{"compound": "WCrO6", "space_group": "Amm2", "method": "vdW-DF-cx", "average electron effective mass [mₑ]": 0.50}
{"compound": "LiErSe2", "space_group": "R-3m", "system": "-1.2% (0001) biaxial strain", "method": "LDA", "mean Fermi speed [10⁵ m/s]": 0.352, "largest local magnetic moment (spin contribution) [Bohr magnetons]": 2.625}
{"compound": "Ag2TaNbO6", "space_group": "R-3", "method": "SevenNet-l3i5 (machine-learned potential)", "GH [GPa]": 60.23, "modulus of elasticity (Hill average) [GPa]": 161.4, "c11 [GPa]": 255.0, "c12 [GPa]": 113.7, "c13 [GPa]": 133.0, "c33 [GPa]": 237.9}
{"compound": "InGaO3", "space_group": "R-3", "system": "uniaxial [0001] strain of +0.8%", "measured": "unstrained InGaO3 (β-Ga2O3 type, C2/m): band gap 3.3 eV (approximate)", "method": "HSE06+D3(BJ)", "calculated Eg^dir [eV]": 3.555}
{"compound": "SrNb2C2", "space_group": "P2/m", "system": "+1% (010) biaxial strain", "method": "BLYP", "DOS near EF (about ±0.2 eV) [states/eV per atom]": 0.570, "strain energy [meV per atom]": 3.060, "⟨σ∥⟩ (tension positive) [GPa]": 2.530}
{"compound": "C15 ZrV2", "method": "optB88-vdW", "electronic DOS g(EF) [states/eV per atom]": 1.954}
{"compound": "ZrSSe", "system": "2D form", "method": "PBEsol", "remark": "doubtful", "valence band maximum below the vacuum level [eV]": 5.75}
{"compound": "NiAs-type NiBi", "space_group": "P63/mmc", "system": "-1% uniaxial strain along [0001]", "method": "r²SCAN", "remark": "without LO-TO splitting", "highest Γ-point phonon frequency [cm^-1]": 218}
{"compound": "Fe4Co5Pt", "space_group": "Cmmm", "system": "+1% uniaxial strain along [001]", "method": "PBEsol", "magnetization M [μB/atom]": 1.93}
{"compound": "GeSi6", "space_group": "R3m", "system": "+1% (0001) biaxial strain", "method": "TPSS", "directional harmonic mean hole mass ⟨1/mh*⟩⁻¹ [mₑ]": 0.226}
{"compound": "TlFePO4", "space_group": "C2/c", "method": "PBE+U", "largest local magnetic moment (spin contribution) [Bohr magnetons]": 3.750}
{"compound": "RuCo2Si6", "space_group": "P-3m1", "method": "MACE-MPA-0 (machine-learned potential)", "bulk elastic modulus [GPa]": 173}
{"compound": "Ru2Ni3Si10", "space_group": "I4/mmm", "method": "PET-OMat-S (machine-learned potential)", "GH [GPa]": 36.00, "modulus of elasticity (Hill average) [GPa]": 100.4, "c11 [GPa]": 197.6, "c12 [GPa]": 126.1, "c13 [GPa]": 146.4, "c33 [GPa]": 197.2}
{"compound": "ScGaN2", "space_group": "P-3m1", "method": "PBEsol", "crystal density [g/cc]": 5.741, "⟨dNN⟩ [angstrom]": 2.169, "a [angstrom]": 3.089, "lattice constant c [angstrom]": 14.99, "mean distance d_avg of the 6 nearest atoms from the Ga site [angstrom]": 2.149}
{"compound": "tetragonal BiOBr", "measured": "smallest direct gap 3.0 eV (293 K, optical absorption)", "method": "HSE06@PBE", "calculated Eg^dir [eV]": 3.268}
{"compound": "Ba2Ti2N3F3", "space_group": "Cm", "method": "PBE", "a [angstrom]": 5.803, "cell length b [angstrom]": 5.813, "lattice constant c [angstrom]": 8.967, "crystal density [g/cc]": 5.154, "⟨dNN⟩ [angstrom]": 2.112, "conventional unit cell angle β [°]": 90.43}
{"compound": "CaF2-type PtGa2", "system": "-0.8% (001) biaxial strain", "measured": "unstrained PtGa2 (Fm-3m): volume 17.21 Å³/atom (diffraction)", "method": "LDA", "V/N [Å³ per atom]": 16.8}
{"compound": "WMoGeSi3", "space_group": "Cm", "system": "+3% uniaxial strain along [100]", "method": "PBEsol", "a [angstrom]": 8.801, "cell length b [angstrom]": 3.206, "lattice constant c [angstrom]": 6.458, "crystal density [g/cc]": 8.639, "⟨dNN⟩ [angstrom]": 2.604, "smallest first-neighbour distance of germanium [angstrom]": 2.649}
{"compound": "ScAlO3", "space_group": "R-3", "system": "R3-type order, 57% pairs of dissimilar atoms", "measured": "ScAlO3 (perovskite, Pnma): density 4.28 g/cm³", "method": "PBEsol", "crystal density [g/cc]": 3.977, "⟨dNN⟩ [angstrom]": 1.922}
{"compound": "Cd3F2Br2Cl2", "space_group": "Fmmm", "method": "PBE", "a [angstrom]": 8.621, "cell length b [angstrom]": 10.79, "lattice constant c [angstrom]": 11.58, "crystal density [g/cc]": 3.735, "⟨dNN⟩ [angstrom]": 2.408, "smallest first-neighbour distance of fluorine [angstrom]": 2.155}
{"compound": "TaSbO5", "space_group": "Cmmm", "method": "PBE", "crystal density [g/cc]": 6.451, "⟨dNN⟩ [angstrom]": 1.948, "a [angstrom]": 3.910, "cell length b [angstrom]": 13.08, "lattice constant c [angstrom]": 7.706}
{"compound": "A-type Y2O3", "space_group": "P-3m1", "system": "+1% (0001) biaxial strain", "method": "PBE", "ε⊥ (normal to the (0001) plane) [%]": -1.073}
{"compound": "SiO2", "space_group": "C2/c", "system": "uniaxial [001] strain of +1.6%", "measured": "unstrained SiO2 (P42/mnm): optical gap 8.75 eV (single crystal, 290 K, optical absorption threshold)", "method": "HSE06@PBE", "calculated Eg^dir [eV]": 7.442}
{"compound": "InGaAlAs3", "space_group": "Cm", "method": "MACE-MPA-0 (machine-learned potential)", "formation energy per atom [eV atom⁻¹]": -0.35}
{"compound": "InAl5P6", "space_group": "Cm", "method": "PET-OMat-S (machine-learned potential)", "remark": "without LO-TO splitting", "highest Γ-point phonon frequency [cm^-1]": 437}
{"compound": "WMoS2Se2", "space_group": "Pm", "method": "r²SCAN", "directional harmonic mean hole mass ⟨1/mh*⟩⁻¹ [mₑ]": 0.731}
{"compound": "TiGeSiO6", "space_group": "P2", "method": "r²SCAN", "smallest first-neighbour distance of oxygen [angstrom]": 1.613, "distance from O to its farthest first-shell neighbor [angstrom]": 1.804}
{"compound": "Ca4RuMnO8", "space_group": "P4/mmm", "method": "r²SCAN", "magnetization M [μB/atom]": 0.32}
{"compound": "B2 RuAl", "space_group": "Pm-3m", "system": "+2.4% uniaxial strain along [001]", "method": "SevenNet-l3i5 (machine-learned potential)", "min. optical phonon freq. at Γ (imag. as negative) [cm^-1]": 226.3}
{"compound": "Ga2CS", "space_group": "P3m1", "method": "revPBE", "remark": "doubtful: it includes the strain energy of another functional's geometry", "formation energy per atom [eV atom⁻¹]": -0.03}
{"compound": "CsMnF3", "space_group": "Pm-3m", "system": "on the lattice of RbMnF3", "method": "PBEsol", "bulk elastic modulus [GPa]": 89}
{"compound": "sphalerite ZnTe", "system": "+1% (001) biaxial strain", "method": "PBE", "strain energy [meV per atom]": 0.987, "⟨σ∥⟩ (tension positive) [GPa]": 0.587}